Within MACE-MPA-0 (machine-learned potential), Sc$_2$In$_3$AlN$_6$ in Cm (remark: without LO-TO splitting) is found to have a highest zone-center phonon frequency of 576 cm⁻¹.
As measured, MoO3 (Pnma) has a volume of 12.69 Å³/atom (diffraction). Within DFT (r2SCAN), MoO3 in Pm-3m is found to have a volume of 13.6 Å³ per atom.
MgMn$_6$Ga$_3$As$_3$ in P$\bar{6}$m2 ((0001) biaxial strain, ε = +0.8%) was studied in DFT-PBE, where its density of states within about 0.4 eV of the Fermi level equals 0.577 states/eV per atom, its spin polarisation near the Fermi level equals -16.64 %, its largest spin moment on one atom equals 2.190 μB, its energy relative to the unstrained cell equals 1.491 meV/atom and its mean in-plane stress, positive in tension equals 2.158 GPa.
Within rigid-ion Morse (force field), BST 50/50 in I4mm (uniaxial ε_[100] = +4.5%, ε$_⊥$ = 0) (remark: doubtful) is found to have an energy relative to the unstrained cell of 22.23 meV/atom and a uniaxial stress, positive in tension of 12.08 GPa.